monoclinic In2Ga3P5 (space group C2, monoclinic) by PBE+D3 -> mean atomic volume 23 Å^3/atom
trigonal iridium ditelluride (space group P-3m1, trigonal), +0.75% biaxial strain in the (11-20) plane by r2SCAN+D3(BJ) -> mean atomic volume 24 Å^3/atom; vs experiment: unstrained IrTe2 (C2): volume = 23.77 Å³/atom (100 K, diffraction)
trigonal Cd2ZnS2Se (space group P3m1, trigonal), +2.25% biaxial strain in the (0001) plane by SevenNet-0 (machine-learned potential) -> mean atomic volume 26 Å^3/atom
BeAl (space group P-6m2), at 8 GPa by SevenNet-0 (machine-learned potential) -> mean atomic volume 12 Å^3/atom
antifluorite dimagnesium plumbide, at 8 GPa by EAM (force field) -> mean atomic volume 26 Å^3/atom; vs experiment: Mg2Pb (Fm-3m) at ambient pressure: volume = 26.62 Å³/atom (diffraction)
gallium monoarsenide, -1.5% biaxial strain in the (001) plane by revPBE -> mean atomic volume 24 Å^3/atom; vs experiment: unstrained GaAs (F-43m): volume = 22.59 Å³/atom (diffraction)
hexagonal Zn2Sc2O5 (space group P63/mmc, hexagonal), -0.75% biaxial strain in the (11-20) plane by MACE-MPA-0 (machine-learned potential) -> mean atomic volume 12 Å^3/atom
orthorhombic Pb3STe2 (space group Cmmm, orthorhombic) by PBEsol -> mean atomic volume 31 Å^3/atom
D022 tantalum trialuminide by PET-OMAD-S (machine-learned potential) -> mean atomic volume 16 Å^3/atom; vs experiment: volume = 15.75 Å³/atom (293 K, diffraction)
orthorhombic W2TaSi6 (space group Fmmm, orthorhombic) by PBE -> mean atomic volume 14 Å^3/atom
BaSrTi2O6 (space group Amm2), +3% uniaxial strain along [010] by PET-OMAD-S (machine-learned potential) -> mean atomic volume 12 Å^3/atom
rhombohedral GeSi4 (space group R3m, rhombohedral), +3% uniaxial strain along [0001] by PBEsol -> mean atomic volume 21 Å^3/atom
orthorhombic CSi3 (space group Pmma, orthorhombic) by PBEsol -> mean atomic volume 15 Å^3/atom
orthorhombic Ba3ZrTi2O9 (space group Cmm2, orthorhombic) by r2SCAN -> mean atomic volume 14 Å^3/atom
trigonal GaAlN2 (space group P3m1, trigonal), +1% uniaxial strain along [0001] by PET-OMat-S+D3(BJ) (machine-learned potential) -> mean atomic volume 11 Å^3/atom
monoclinic Ru2PtNi (space group P2/m, monoclinic), at 3 GPa by optB88-vdW -> mean atomic volume 14 Å^3/atom
Al4PAs2Sb (space group Pmm2) by PBE -> mean atomic volume 24 Å^3/atom
monoclinic SnGe2SiO8 (space group C2, monoclinic) by PBEsol -> mean atomic volume 15 Å^3/atom
hexagonal BiTaSe4 (space group P-6m2, hexagonal), -1.5% biaxial strain in the (0001) plane by PBE+D3(BJ) -> mean atomic volume 24 Å^3/atom
manganese aluminium boride MAB phase by PET-OMat-S (machine-learned potential) -> mean atomic volume 9 Å^3/atom; vs experiment: volume = 9.35 Å³/atom (diffraction)
monoclinic magnesium metasilicate (space group Cm, monoclinic) by r2SCAN -> mean atomic volume 10 Å^3/atom; vs experiment: MgSiO3 (Pbca): volume = 10.42 Å³/atom (diffraction)
Si5C (space group I-4m2), -1% uniaxial strain along [001] by optB88-vdW -> mean atomic volume 17 Å^3/atom
monoclinic MgCo2Sn2S2 (space group C2/m, monoclinic), -4.5% biaxial strain in the (001) plane by PET-OMat-S (machine-learned potential) -> mean atomic volume 17 Å^3/atom
cubic SrSnO3 (space group Pm-3m) by PBE -> mean atomic volume 14 Å^3/atom; vs experiment: SrSnO3 (Pnma): volume = 13.07 Å³/atom (diffraction)
rhombohedral LaYAl2O6 (space group R32, rhombohedral), +0.5% biaxial strain in the (0001) plane by PBE -> mean atomic volume 11 Å^3/atom
hexagonal Al5C3N (space group P63/mmc, hexagonal), +2% uniaxial strain along [0001] by PBEsol -> mean atomic volume 11 Å^3/atom; vs experiment: unstrained Al5C3N (P63mc): volume = 11.22 Å³/atom (diffraction)
trigonal CdHgZnS3 (space group P3m1, trigonal), -3.6% biaxial strain in the (0001) plane by SevenNet-0 (machine-learned potential) -> mean atomic volume 23 Å^3/atom
IrNiSi2 (space group Pm) by MACE-MPA-0 (machine-learned potential) -> mean atomic volume 13 Å^3/atom
trigonal Si2CGe (space group P3m1, trigonal) by r2SCAN -> mean atomic volume 15 Å^3/atom
NiAl (space group R-3m), +3% biaxial strain in the (0001) plane by MEAM (force field) -> mean atomic volume 13 Å^3/atom; vs experiment: unstrained NiAl (Pm-3m): volume = 11.96 Å³/atom (diffraction)
cubic Ba3SrTe4 (space group Pm-3m, cubic) by r2SCAN -> mean atomic volume 43 Å^3/atom
trigonal PtNiAl3 (space group P3m1, trigonal) by SevenNet-0 (machine-learned potential) -> mean atomic volume 15 Å^3/atom